cubic rubidium hexaiodotellurate(IV) / revPBE / ΔHf: -0.77 eV per atom
BaV6O11 (P63/mmc) / optB88-vdW / ΔHf: -2.72 eV per atom
Sc2Al (P63/mmc) / DFT-PBE / ΔHf: -0.35 eV per atom
La4InSbS9 (P41212) / r²SCAN, corrected for spin-orbit coupling / ΔHf: -1.88 eV per atom
AlB2-type yttrium diboride / rev-vdW-DF2 / ΔHf: -0.63 eV per atom
orthorhombic osmium diboride / optB88-vdW / ΔHf: -0.17 eV per atom
dithallium tritelluride (Cc) / hybrid DFT (HSE06) / ΔHf: -0.21 eV per atom [experiment: Tl2Te3 (C2/c): formation enthalpy = -90.2 kJ/mol (at 298 K, by electromotive force measurements)]
ulexite (NaCaB5O6(OH)6·5H2O) / DFT-PBE / ΔHf: -1.64 eV per atom
perovskite KCoF3 (Pm-3m) / r²SCAN-L / ΔHf: -2.44 eV per atom
CaCuP2O7 (P21/c) / r²SCANh / ΔHf: -2.47 eV per atom
D022 VPt3 / hybrid DFT (HSE06) / ΔHf: -0.58 eV per atom [experiment: formation enthalpy = -110 kJ/mol (direct synthesis calorimetry at 1473 K)]
YGG (Ia-3d) / HSE06+D3 / ΔHf: -2.77 eV per atom